{"compound": "ordered Hf0.75Zr0.25N", "space_group": "Pm-3m, No. 221", "method": "GGA-PBEsol", "volume [Å³/atom]": 11}
{"compound": "zinc-blende BeSe", "method": "GGA-PBE", "volume [Å³/atom]": 17}
{"compound": "hcp Y", "space_group": "P63/mmc", "system": "at 4.5 GPa", "lab value": "Y (P63/mmc) at ambient pressure: volume 33.18 Å³/atom (diffraction)", "method": "r²SCAN", "volume [Å³/atom]": 30}
{"compound": "parascandolaite (MgKF3)", "lab value": "volume 12.67 Å³/atom (diffraction)", "method": "GGA-PBEsol", "volume [Å³/atom]": 13}
{"compound": "zinc-blende GaAs", "space_group": "F-43m, No. 216", "lab value": "volume 22.59 Å³/atom (diffraction)", "method": "r²SCAN", "volume [Å³/atom]": 23}
{"compound": "TiMoC", "space_group": "R3m", "method": "GGA-PBEsol", "volume [Å³/atom]": 12}
{"compound": "Li4H3I", "space_group": "Pm-3m", "method": "DFT-LDA", "volume [Å³/atom]": 15}
{"compound": "magnesium carbide MgC2", "space_group": "I4/mmm, No. 139", "method": "GGA-PBEsol", "volume [Å³/atom]": 12}